DFT results

* InGa2Al2Sb5 [R3m]: PET-MAD-S 1.6 (machine-learned potential) bulk modulus 48 GPa
* AlGaNAs [P3m1]: PBE average DOS within approximately ±0.2 eV of the Fermi level 0.102 states/eV per atom
* GeSSe [P3m1]: r2SCAN+D3(BJ) (remark: without LO-TO splitting) highest Γ-point phonon frequency 369 cm-1
* RuNbSi [F-43m]: PBEsol average DOS within approximately ±0.2 eV of the Fermi level 1.183 states/eV per atom, average Fermi velocity 3.217 10⁵ m/s, Drude plasma energy ħω_p averaged over directions 4.875 eV, orientation-averaged ρλ product 7.574 10⁻¹⁶ Ω m², Hill-averaged shear modulus GH 55.18 GPa, Young's modulus E in the Hill approximation 151.5 GPa
* PbSi4C3Ge2 [P3m1]: MACE-MPA-0 (machine-learned potential) Hill-averaged shear modulus GH 31.08 GPa, Young's modulus E in the Hill approximation 81.75 GPa, single-crystal elastic constant C11 201.4 GPa, single-crystal elastic constant C12 72.23 GPa, single-crystal elastic constant C13 32.44 GPa, single-crystal elastic constant C33 77.15 GPa
* AlGaInAs3 [Cm], -1% [001] uniaxial strain: SevenNet-l3i5 (machine-learned potential) volume per atom 25.5 Å^3/atom
* 2H-ScCuO2 [P63/mmc], -1.2% biaxial strain in the (10-10) plane: rigid-ion Morse (force field) volume per atom 12.5 Å^3/atom [measured: unstrained ScCuO2 (P63/mmc): volume = 12.78 Å³/atom (200 K, diffraction)]
* cubic monocalcium silicate perovskite: r2SCAN calculated bandgap 4.81 eV